Crystal & Symmetry & System & Theory & Volume [Å³/atom] & measured \\
\hline
silicon carbide (SiC) & Imm2 & - & PBE & 10.7 & SiC (R3m): volume 10.34 Å³/atom (diffraction) \\
zinc silicon nitride (ZnSiN$_2$) & P$\bar{6}$m2 & - & PW91 & 11.9 & - \\
In3GaSe3S & P3m1 & - & r²SCAN+D3(BJ) & 27.5 & - \\
Pb$_3$SnTe$_4$ & P4/mmm & - & PBEsol & 33.4 & - \\
Li$_2$TaNbS$_6$ & R3 & (0001) in-plane biaxial strain of -2% & PET-MAD-S 1.6 (machine-learned potential) & 18.7 & - \\
zinc-blende cadmium(II) oxide & - & (001) in-plane biaxial strain of -0.75% & PBEsol & 16.3 & unstrained CdO (Fm-3m): volume 12.94 Å³/atom (diffraction) \\
RuCoPtSi$_6$ & Imm2 & (100) in-plane biaxial strain of -0.75% & PBEsol & 14.2 & - \\
CdHgZn2S4 & P3m1 & P3m1 order with 30% unlike pairs & r²SCAN & 22.5 & - \\